At the LDA level, indium mononitride (remark: without LO-TO splitting) shows a top zone-centre optical mode of 577 cm^-1. Measurements on InN (F-43m) find a highest zone-centre phonon of 457 cm⁻¹ (film, Raman scattering).

According to GFN1-xTB (tight binding), SnSiGe₂ (I-42d, No. 122) (biaxially strained by -2% in the (001) plane) has a lowest zone-centre optic mode frequency (negative when imaginary) of 36.32 cm^-1.

At the PBEsol level, InCu₂ScO₄ (C2/m, No. 12) shows an average electron effective mass of 0.51 m0.

At the MACE-MPA-0 (machine-learned potential) level, M'-type lutetium orthotantalate (remark: doubtful: it relaxed to a cell whose proportions differ from the given one's by over 8%) shows a mean atomic volume of 12.6 A^3/atom. Experimentally, it has a volume of 11.92 Å³/atom (diffraction).

At the WC level, CuZn5O6 (P3m1) (+2.25% shear strain between [11-20] and [0001]) shows a max. atomic spin moment m_s of 0.001 Bohr magnetons.

At the MACE-MPA-0 (machine-learned potential) level, Sn₂Ag₃Ni₃ (Amm2, No. 38) shows a G_H of 27.31 GPa and a VRH Young's modulus of 75.00 GPa.

At the PBEsol level, Zr₂NbTaSi₄ (Pmmm, No. 47) (pressurized to 2.5 GPa) shows a mean atomic volume of 16.1 A^3/atom.

According to PBE, Pt₅La (P6/mmm, No. 191) has a mean atomic volume of 19.0 A^3/atom. Experimentally, it has a volume of 18.42 Å³/atom (diffraction).

According to rev-vdW-DF2, Zn3GeO4 (R3m) (+1% biaxial strain in the (0001) plane, other dimensions held) has an E_strained − E_unstrained of 1.818 meV/atom and a direction-averaged in-plane stress σ_ip (positive for tension) of 2.573 GPa.

At the HSE06@PBE level, HfZr₂O₆ (I4/mmm, No. 139) (pressurized to 1.5 GPa) shows a calculated E_g (direct) of 5.564 eV.

According to PET-OMat-S (machine-learned potential), NiCo₈Mo (P3m1, No. 156) (remark: without LO-TO splitting) has a top zone-centre optical mode of 280 cm^-1.

At the PBE+D3(BJ) level, zinc germanium diarsenide (R3m, No. 160) shows a mean density of states in a window of roughly ±0.2 eV centred on E_F of 0.161 states/eV per atom, an average Fermi velocity of 4.725 10⁵ m/s and a total-energy difference E − E_I-42d of 60.45 meV/atom.

At the PBE+D3 level, orthorhombic magnesium silicon nitride (Pna2₁, No. 33) (uniaxial strain ε = +1.2% along [010]) shows a calculated E_g (direct) of 4.609 eV. In the lab, MgSiN2 (Pna21) shows a smallest direct gap of 6.35 eV (film, optical transmittance).

According to r²SCAN, β-trisilicon tetranitride has a bulk modulus of 255 GPa. When it is measured, the bulk modulus is 234 GPa (β).

According to PET-OMat-S (machine-learned potential), AlTi₂C MAX phase (P6₃/mmc, No. 194) (pressurized to 12 GPa) (remark: without LO-TO splitting) has a top zone-centre optical mode of 700 cm^-1.

At the GW (G0W0 from PBE) level, W₂Se₃S (Cm, No. 8) (biaxially strained by -3% in the (100) plane) shows a calculated E_g (direct) of 1.505 eV.

At the PBEsol level, Sn₇Si (Cm, No. 8) (biaxially strained by -1.5% in the (001) plane) shows a mean density of states in a window of roughly ±0.2 eV centred on E_F of 0.077 states/eV per atom, an E_strained − E_unstrained of 3.857 meV/atom and a direction-averaged in-plane stress σ_ip (positive for tension) of -1.273 GPa.

At the WC level, calcite calcium carbonate shows a mean atomic volume of 12.2 A^3/atom. Measurements on it find a volume of 12.24 Å³/atom (diffraction).

At the PBE level, LuNaO₂ (I4₁/amd, No. 141) (remark: doubtful) shows a c of 10.05 angstrom.

At the PBE level, Sn₄S₅Se₃ (Cm, No. 8) (biaxially strained by -0.5% in the (001) plane) shows a calculated E_g (direct) of 0.566 eV. When unstrained SnS1.25Se0.75 (alloy, P-3m1) is measured, the optical gap is 1.71 eV (300 K, piezoreflectance).

At the LDA level, ScPb2TaO6 (Pmm2) (remark: doubtful) shows a reciprocal of the direction-averaged inverse hole effective mass of 0.695 m0.

At the PBE+U level, Fe₇Mn₂Sr₄O₁₇ (P1, No. 1) shows a mean atomic volume of 13.1 A^3/atom.

According to PBE, a sheet of SnS2 (+4% uniaxial strain along a shortest lattice vector, other dimensions held) has a VBM depth below vacuum of 6.91 eV.

At the EAM (force field) level, FePt5 (P-3m1) shows a bulk modulus of 256 GPa.

According to PBE, CuAgCeGe₂ (I-4m2, No. 119) (biaxially strained by +0.5% in the (001) plane) has a mean atomic volume of 19.4 A^3/atom.

At the PBEsol level, CaSrSn2O6 (P4/mmm) (at 1.5 GPa) shows a mean atomic volume of 13.1 A^3/atom.

At the GLLB-SC level, AlGaO₃ (R3c, No. 161) (uniaxial strain ε = +0.8% along [0001]) shows a calculated energy gap of 6.40 eV. In experiments on AlGaO3 (alloy, R-3c), the band gap is 6.45 eV (film, XPS energy-loss onset).

According to PET-MAD-S 1.6 (machine-learned potential), an atomically thin sheet of MoWSe₄ (strained -1% along both in-plane axes) has an E_strained − E_unstrained of 2.963 meV/atom and a mean in-plane 2D stress (positive = tensile) of -1.508 N/m.

At the HSE06@PBE level, an atomically thin sheet of Al₄TeSe₂S (strained +3% along both in-plane axes) (remark: doubtful) shows a VBM depth below vacuum of 6.12 eV.

According to r²SCAN, tungstia (P-42₁m, No. 113) ((001) plane strained biaxially by +2.4%, remaining dimensions unchanged) has an average nearest-neighbor distance ⟨d_NN⟩ of 1.802 angstrom, a distance from oxygen to the closest atom in its first coordination shell of 1.799 angstrom and a first-shell O bond distance (max.) of 2.109 angstrom.

According to PBE, Ta₂CSi (R-3m, No. 166) has a calculated energy gap of 0.00 eV.

According to PBEsol, L12 Ir₃Ta (Pm-3m, No. 221) has a bulk modulus of 356 GPa.